With r2SCAN+D3(BJ)-ATM, we obtain for Sr<sub>2</sub>GeO<sub>4</sub> in #40 a static dielectric constant of 12.2.

Calculations on MgAgCl<sub>3</sub> in #162 ((11-20) in-plane biaxial strain of +2.4%) with r2SCAN meta-GGA yield a static dielectric constant of 7.3.

Calculations on NaLi2AsBr6 in R-3 with r2SCAN meta-GGA yield a static dielectric constant of 13.7.

With r2SCAN+D3(BJ)-ATM, we obtain for ordered Mg<sub>0.5</sub>Cd<sub>0.25</sub>Zn<sub>0.25</sub>Te<sub>0.5</sub>Se<sub>0.5</sub> in #25 a static dielectric constant of 8.6.

With r2SCAN meta-GGA, we obtain for ordered GaP<sub>0.75</sub>As<sub>0.25</sub> in #156 ((11-20) in-plane biaxial strain of +1%) a static dielectric constant of 11.7.

With DFT (PBEsol), we obtain for ordered ZnSe<sub>0.5</sub>Te<sub>0.5</sub> in #122 (remark: doubtful) a static dielectric constant of 11.1.

Calculations on Bi<sub>2</sub>Se<sub>3</sub> in #167 (using the Bi<sub>2</sub>S<sub>3</sub> cell parameters) with DFT (PBEsol) (remark: doubtful) yield a static dielectric constant of 42.0. When unstrained Bi2Se3 (rhombohedral tetradymite, R-3m) is measured, the static permittivity is 113 (in the basal plane).

With r2SCAN meta-GGA, we obtain for Be<sub>5</sub>CdTe<sub>6</sub> in #157 a static dielectric constant of 8.7.

With DFT (PBEsol), we obtain for ordered CaTe<sub>0.25</sub>Se<sub>0.75</sub> in #166 a static dielectric constant of 12.3.

With DFT (PBEsol), we obtain for tetragonal YNbO<sub>4</sub> a static dielectric constant of 21.0.

With DFT (PBEsol), we obtain for Li3InAl2S6 in I-4 a static dielectric constant of 7.3.

With DFT (PBEsol), we obtain for MgPb<sub>2</sub>Br<sub>5</sub>Cl in #8 a static dielectric constant of 13.1.

Calculations on Sr<sub>2</sub>OsO<sub>6</sub> in #147 with r2SCAN+D3(BJ) yield a static dielectric constant of 24.8.

With r2SCAN meta-GGA, we obtain for BeZn<sub>3</sub>Se<sub>4</sub> in #6 a static dielectric constant of 8.9.

Calculations on SrAs<sub>2</sub>Sc<sub>2</sub>O<sub>7</sub> in #155 with r2SCAN meta-GGA yield a static dielectric constant of 7.1.

Calculations on K<sub>2</sub>HfBr<sub>6</sub> in #12 (using the Tl<sub>2</sub>HfBr<sub>6</sub> cell parameters) with r2SCAN meta-GGA yield a static dielectric constant of 8.0.

Calculations on CdB2GeO6 in R-3 with DFT (PBEsol) yield a static dielectric constant of 10.0.

Calculations on ordered Al<sub>2</sub>Sn<sub>0.5</sub>Si<sub>0.5</sub>Se in #82 with r2SCAN meta-GGA yield a static dielectric constant of 12.9.

With r2SCAN meta-GGA, we obtain for Ba2CdSe2F2 in P-4m2 a static dielectric constant of 11.4.

Calculations on Na2PbHgCl6 in R3 (-0.75% uniaxial strain along [1-100]) with DFT (PBEsol) yield a static dielectric constant of 12.4.

With DFT (PBEsol), we obtain for alpha-BeO ((10-10) in-plane biaxial strain of -1%) a static dielectric constant of 6.9. Experimentally, unstrained BeO (P63mc) has a static permittivity of 6.6.

Calculations on NaLaTe<sub>2</sub> in #166 with DFT (PBEsol) yield a static dielectric constant of 15.3.

With r2SCAN meta-GGA, we obtain for tetragonal CaWO<sub>4</sub> (+2% [001] uniaxial strain, lateral dimensions fixed) a static dielectric constant of 10.4. Experiment gives unstrained CaWO4 (I41/a) a static permittivity of 10 (ceramic, microwave frequency).

With DFT (PBEsol), we obtain for SrPbCl4 in R-3m (1 + 1 superlattice) a static dielectric constant of 17.1.